Calculated properties

Within HSE06@PBE, GaInS$_3$ (space group R32, No. 155) is found to have a calculated smallest direct gap of 1.193 eV. Experiment gives GaInS3 (P61) a band gap of 2.73 eV (imaging spectroscopic ellipsometry). A sheet of VOBr (space group Pmmn) (2 layers) was studied in r2SCAN+rVV10, where its electron affinity equals 5.23 eV. A F$_{\mathrm{O}}$ center in marcasite LiO$_2$ (1 of 16 replaced) was studied in PBE (remark: doubtful), where its density of states within about 0.4 eV of the Fermi level equals 0.542 states/eV per atom. Within MACE-MPA-0+D3(BJ) (machine-learned potential), Mo$_4$S$_5$SeTe$_2$ (space group Cm, No. 8) is found to have an energy of formation of -0.74 eV per atom. an Y$_3$C$_2$I(11$\bar{2}$0) slab (space group P$\bar{3}$m1, No. 164) (5.6 Å thick film) was studied in r2SCAN, where its electron affinity equals 2.90 eV. Within r2SCAN+D3(BJ), a V$_{\mathrm{In}}$[0] center (site 2 of 2) in 3R-InSe (In-rich limit, 28-atom supercell) (remark: doubtful) is found to have a defect formation energy of 2.74 eV. a Ni(1 1 1) slab (6.0 Å thick film) was studied in PBE, where its density of states within about 0.2 eV of the Fermi level equals 1.797 states/eV per atom, its spin polarisation near the Fermi level equals -82.04 % and its largest spin moment on one atom equals 0.719 μB. Within PBE, Ni$_2$CoSi$_6$ (space group Immm, No. 71) is found to have a lattice constant a of 3.816 Å, a lattice constant b of 5.400 Å and a lattice constant c of 11.43 Å. Within PET-OMat-S (machine-learned potential), an ordered W$_{0.5}$Mo$_{0.5}$(0 0 1) slab (space group Imma, No. 74) (8.9 Å thick film) is found to have a surface energy of 2.99 J/m². A Zr$_{\mathrm{W}}$[0] center in WZrSi (space group P31m, No. 157) (27-atom supercell, elemental reference states) was studied in r2SCAN, where its defect formation energy equals -0.29 eV. A V$_{\mathrm{Zn}}$[0] center in rock-salt ZnO (Zn-rich limit, 32-atom supercell) was studied in PBE, where its defect formation energy equals 3.64 eV. Within PBE, a (100)-cut slab of Ni$_3$CoSi$_4$ (thickness ≈ 8 Å, indices referred to the ordered cell, Ge substituted for the outermost Si) is found to have a work function of 4.91 eV. The (001) surface of rock-salt MgSe (space group Fm-3m) (8.2 Å film) was studied in rSCAN, where its ionization potential equals 5.66 eV. A Zr$_{\mathrm{Ta}}$ center in Ta$_2$O$_5$ (space group Cmmm, No. 65) (1 of 8 replaced) was studied in PBEsol, where its substitution energy equals 0.82 eV. BaPd2NSb (space group P4mm) was studied in PET-OMat-S (machine-learned potential), where its volume equals 21.6 Å³ per atom. Within PET-OMat-S (machine-learned potential), Mn$_2$TiZrSr$_4$O$_{12}$ (space group I4/mmm, No. 139) (remark: not the ground state) is found to have a volume of 12.6 Å³ per atom.